{"compound": "TlMoO3", "space_group": "Pm-3m", "method": "r²SCAN+rVV10", "bulk modulus [GPa]": 213}
{"compound": "Au7 Cd1 Pt4", "space_group": "P3m1, No. 156", "method": "r²SCAN", "bulk modulus [GPa]": 183}
{"compound": "K2 S11 Sn2 Y4", "space_group": "P4/ncc, No. 130", "method": "r²SCAN+rVV10", "bulk modulus [GPa]": 39}
{"compound": "BiSbSe2S", "space_group": "C2/m", "method": "r²SCAN+D4", "bulk modulus [GPa]": 26}
{"compound": "Al1 Fe1 Ru1 Ta1", "space_group": "F-43m, No. 216", "method": "r²SCAN", "bulk modulus [GPa]": 247}
{"compound": "Hg1 Si1 Te1 Zr1", "space_group": "P4/nmm, No. 129", "method": "r²SCAN+rVV10", "bulk modulus [GPa]": 35}
{"compound": "In1 O4 V1", "space_group": "P-1, No. 2", "method": "r²SCAN+rVV10", "bulk modulus [GPa]": 64, "observed": "In1 O4 V1 (Cmcm): bulk modulus = 69 GPa (powder, synchrotron X-ray diffraction in a diamond-anvil cell)"}
{"compound": "Hf3 O23 Zr9", "space_group": "P1, No. 1", "method": "r²SCAN", "bulk modulus [GPa]": 167}
{"compound": "Al4B6O15", "space_group": "R3", "method": "r²SCAN", "bulk modulus [GPa]": 113}
{"compound": "Hg1 In1 Te4 Tl1", "space_group": "I-4, No. 82", "method": "r²SCAN+rVV10", "bulk modulus [GPa]": 28}
{"compound": "ordered Sn0.1Ge0.4Si0.5", "space_group": "I-4, No. 82", "method": "r²SCAN", "bulk modulus [GPa]": 80}
{"compound": "Zn15Os(CO3)16", "space_group": "R-3", "method": "r²SCAN", "bulk modulus [GPa]": 138}
{"compound": "Cs1 Ge3 Ir4", "space_group": "P4/mmm, No. 123", "method": "r²SCAN+rVV10", "bulk modulus [GPa]": 65}
{"compound": "CsLa3SnTe3", "space_group": "P21/m", "method": "r²SCAN+rVV10", "bulk modulus [GPa]": 37}
{"compound": "K1 Lu1 O2", "space_group": "R-3m, No. 166", "method": "r²SCAN", "bulk modulus [GPa]": 96}
{"compound": "Al2 Cu3 Sr1", "space_group": "Pnma, No. 62", "method": "r²SCAN", "bulk modulus [GPa]": 77}